| Crystal | Symmetry | System | Theory | Result | experimental value |
|---|---|---|---|---|---|
| MgSnF4 | C2 | - | r2SCAN+rVV10 | formation energy from the elements -3.1 eV atom⁻¹ | - |
| orthorhombic NbSbO₄ | Pna2₁, no. 33 | - | DFT (r2SCAN) | mean atomic volume 14 Å^3/atom | volume 13.47 Å³/atom (diffraction) |
| tetragonal Ba₃SrTi₄O₁₂ | I4mm, no. 107 | - | r2SCAN+rVV10 | mean atomic volume 13 Å^3/atom | - |
| trigonal Li₁₃Sn₅ | P3̄m1, no. 164 | - | r2SCAN+rVV10 | formation energy from the elements -0.4 eV atom⁻¹ | - |
| tetragonal MgBeSi₂P₄ | I4̄, no. 82 | - | hybrid DFT (HSE06) | calculated electronic band gap 2.0 eV | - |
| tetragonal MgIn₂SnN₄ | I4̄2m, no. 121 | - | DFT (r2SCAN) | mean atomic volume 15 Å^3/atom | - |
| triclinic VMo₁₂Si₂₃ | P1, no. 1 | (11̄0) slab | DFT (r2SCAN) | surface energy per unit area 1.9 J/m² | - |
| cubic RuZn₆ | Fm3̄m, no. 225 | - | DFT (r2SCAN) | calculated electronic band gap 0.0 eV | - |
| HfTa2B4 | Immm | (107) surface | DFT (r2SCAN) | workfunction 4.6 eV | - |
| monoclinic Zr₅Co₂ | C2/c, no. 15 | - | DFT (r2SCAN) | mean atomic volume 20 Å^3/atom | - |
| spinel MgGa₂O₄ | Fd3̄m, no. 227 | - | hybrid DFT (HSE06) | calculated lowest direct bandgap 5.17 eV | - |
| cubic AcTiO₃ | Pm3̄m, no. 221 | (210) slab | r2SCAN+rVV10 | surface energy per unit area 1.5 J/m² | - |